## tetragonal Zn$_{4}$Pt$_{5}$Sc (space group P4/mmm)
vdW-DF-C09 results
remark: doubtful: it includes the strain energy of another functional's geometry
formation energy from the elements: -0.70 eV/atom

## Ti3Te (space group Pm-3n)
MS2 results
remark: doubtful: it includes the strain energy of another functional's geometry
formation energy from the elements: -0.41 eV/atom

## willemite-type Zn$_{2}$GeO$_{4}$
r2SCAN+D3(BJ)-ATM results
remark: doubtful: it includes the strain energy of another functional's geometry
formation energy from the elements: -1.75 eV/atom

## trigonal MoWS$_{2}$Te$_{2}$ (space group P$\bar{3}$m1)
hybrid DFT (HSE06) results
remark: doubtful: it includes the strain energy of another functional's geometry
formation energy from the elements: -0.52 eV/atom

## monoclinic AgKRbAs (space group P2$_{1}$/m)
vdW-DF results
remark: doubtful: it includes the strain energy of another functional's geometry
formation energy from the elements: -0.49 eV/atom

## Zr2Ge (space group P-62m)
r2SCAN+rVV10 results
remark: doubtful: it includes the strain energy of another functional's geometry
formation energy from the elements: -0.80 eV/atom

## orthorhombic Hf$_{3}$MgN (space group Cmcm)
DFT (PBEsol) results
formation energy from the elements: -0.73 eV/atom

## Ti2Ni (space group Fd-3m)
optB88-vdW results
remark: doubtful: it includes the strain energy of another functional's geometry
formation energy from the elements: -0.29 eV/atom
experiment: formation enthalpy -80.8 kJ/mol (cubic, 298 K)

## monoclinic AgCu$_{4}$Pt (space group C2/m)
DFT (r2SCAN) results
formation energy from the elements: -0.04 eV/atom

## Mg2AuGaSe4 (space group I-42m)
DFT (PBEsol) results
formation energy from the elements: -0.75 eV/atom

## Yb2PdPt5 (space group I4/mmm)
OFR2 results
formation energy from the elements: -0.87 eV/atom

## rhombohedral CdAt$_{2}$ (space group R$\bar{3}$m), 2D sheet, 1 layer
LAK results
remark: doubtful: it includes the strain energy of another functional's geometry
formation energy from the elements: -0.80 eV/atom

## monoclinic InRbP (space group C2/m)
DFT (PBEsol) results
formation energy from the elements: -0.38 eV/atom

## monoclinic BiAlO$_{3}$ (space group C2/m)
DFT (r2SCAN) results
formation energy from the elements: -2.27 eV/atom

## monoclinic ordered NiS$_{0.5}$Se$_{1.5}$ (space group C2/m)
MACE-MPA-0 (machine-learned potential) results
remark: doubtful: it includes the strain energy of another functional's geometry
formation energy from the elements: -0.24 eV/atom

## MoBr2Cl2 (space group C2/m)
hybrid DFT (HSE06) results
remark: doubtful: it includes the strain energy of another functional's geometry
formation energy from the elements: -0.76 eV/atom

## monoclinic Rh$_{4}$IrCo$_{3}$Ti$_{4}$ (space group P2/c)
DFT (r2SCAN) results
formation energy from the elements: -0.51 eV/atom

## rhombohedral Ni$_{5}$PdPt$_{2}$ (space group R3m)
AM05 results
remark: doubtful: it includes the strain energy of another functional's geometry
formation energy from the elements: 0.03 eV/atom

## Ca3CuN2O (space group P4/mmm)
MACE-MPA-0 (machine-learned potential) results
formation energy from the elements: -1.30 eV/atom

## Rb2Cd2SSe2 (space group C2/m)
AM05 results
remark: doubtful: it includes the strain energy of another functional's geometry
formation energy from the elements: -0.95 eV/atom

## monoclinic Pt$_{2}$K$_{2}$RbCsTe$_{4}$ (space group C2)
DFT (r2SCAN) results
formation energy from the elements: -0.96 eV/atom

## orthorhombic Zr$_{3}$Nb$_{2}$HfGeSi$_{2}$ (space group Amm2)
PET-MAD-S 1.6 (machine-learned potential) results
formation energy from the elements: -0.57 eV/atom

## TiO$_{2}$-B
optB88-vdW results
remark: doubtful: it includes the strain energy of another functional's geometry
formation energy from the elements: -3.42 eV/atom
experiment: TiO2 (P42/mnm): formation enthalpy -943.9 kJ/mol (298 K, CODATA review of thermochemical data)

## monoclinic Si$_{3}$CSn$_{2}$ (space group Cm)
r2SCAN+SOC results
formation energy from the elements: 0.27 eV/atom

## tetragonal GaRuZrSc (space group P4mm)
r2SCAN+SOC results
formation energy from the elements: -0.69 eV/atom

## B19 RhMo
vdW-DF3-opt2 results
remark: doubtful: it includes the strain energy of another functional's geometry
formation energy from the elements: -0.22 eV/atom

## CaZnGe (space group P-62m)
hybrid DFT (HSE06) results
remark: doubtful: it includes the strain energy of another functional's geometry
formation energy from the elements: -0.51 eV/atom

## hexagonal GaHf$_{6}$P$_{2}$ (space group P$\bar{6}$2m)
DFT (r2SCAN) results
formation energy from the elements: -0.83 eV/atom

## orthorhombic AgYSrSSe$_{2}$ (space group Cmcm)
BLYP results
formation energy from the elements: -1.69 eV/atom

## orthorhombic Cr$_{2}$MnTeO$_{8}$ (space group Cmmm)
hybrid DFT (HSE06) results
remark: not the ground state; doubtful: it includes the strain energy of another functional's geometry
formation energy from the elements: -1.69 eV/atom

## trigonal TiLiRb$_{2}$Cl$_{6}$ (space group P$\bar{3}$m1)
DFT (r2SCAN) results
formation energy from the elements: -2.14 eV/atom

## tetragonal ZnSr$_{2}$Ba (space group P4/mmm)
DFT (PBEsol) results
formation energy from the elements: -0.06 eV/atom